Simulation summary

According to r2SCAN meta-GGA, tetragonal CrO<sub>6</sub>W (P4cc) (remark: doubtful: it includes the strain energy of another functional's geometry) has a ΔH<sub>f</sub> of -1.80 eV/atom.
According to PBE+D3(BJ), monoclinic HfSSe<sub>5</sub>Sn<sub>2</sub> (Cm) has a ΔH<sub>f</sub> of -0.68 eV/atom.
According to DFT-LDA, tetradymite-type Sb2SeTe2 (R-3m) (remark: doubtful: it includes the strain energy of another functional's geometry) has a ΔH<sub>f</sub> of -0.18 eV/atom.
At the rSCAN level, rutile GeO2 (P42/mnm) (remark: doubtful: it includes the strain energy of another functional's geometry) shows a ΔH<sub>f</sub> of -1.87 eV/atom. In the lab, it shows a formation enthalpy of -580.2 kJ/mol (crII, 298.15 K).
At the DFT (PBE) level, ZnTe (F-43m) shows a ΔH<sub>f</sub> of -0.47 eV/atom. Measurements on ZnTe (F-43m) find a formation enthalpy of -119.2 kJ/mol, or -0.6177 eV/atom (experimental value from handbooks).
According to DFT (PBE), NaLiTaNbO6 (C2) has a ΔH<sub>f</sub> of -2.56 eV/atom.
According to r2SCAN meta-GGA, monoclinic HgPb<sub>2</sub>Sn (Cm) (remark: doubtful: it includes the strain energy of another functional's geometry) has a ΔH<sub>f</sub> of 0.08 eV/atom.
According to DFT (PBEsol), rhombohedral Al<sub>2</sub>B<sub>2</sub>GaP<sub>5</sub> (R3m) has a ΔH<sub>f</sub> of -0.23 eV/atom.
According to PBE+D3(BJ), MgCd3O4 (Amm2) (remark: doubtful: it includes the strain energy of another functional's geometry) has a ΔH<sub>f</sub> of -1.30 eV/atom.
At the DFT (PBE) level, LiZrSiP (P4/nmm) (remark: doubtful: it includes the strain energy of another functional's geometry) shows a ΔH<sub>f</sub> of -0.87 eV/atom.
At the DFT (PBE) level, M'-YTaO4 (P2/c) shows a ΔH<sub>f</sub> of -3.29 eV/atom. Experiment gives YTaO4 (P2/c) a formation enthalpy of -2067 kJ/mol (M' monoclinic, powder, 298 K, oxide melt solution calorimetry with literature oxide enthalpies).
At the PBE+D3(BJ) level, trigonal Mg<sub>2</sub>N<sub>2</sub>Sr (P-3m1) (remark: doubtful: it includes the strain energy of another functional's geometry) shows a ΔH<sub>f</sub> of -1.01 eV/atom.
At the PBE+D3(BJ) level, rock-salt lanthanum monoarsenide (Fm-3m) shows a ΔH<sub>f</sub> of -1.58 eV/atom. When it is measured, the formation enthalpy is -73 kcal/mol, or -1.58 eV/atom (NaCl structure).
At the DFT (PBEsol) level, orthorhombic O<sub>8</sub>Si<sub>3</sub>Sn (Immm) (remark: doubtful: it includes the strain energy of another functional's geometry) shows a ΔH<sub>f</sub> of -2.45 eV/atom.
At the PET-OMat-S+D3(BJ) (machine-learned potential) level, a freestanding sheet of rhombohedral BiSSbTe<sub>2</sub> (R3m) (1-layer slab) shows a ΔH<sub>f</sub> of -0.20 eV/atom.
At the MACE-MPA-0 (machine-learned potential) level, a freestanding sheet of h-gallium(II) telluride (1-layer slab) (remark: doubtful: it includes the strain energy of another functional's geometry) shows a ΔH<sub>f</sub> of -0.41 eV/atom.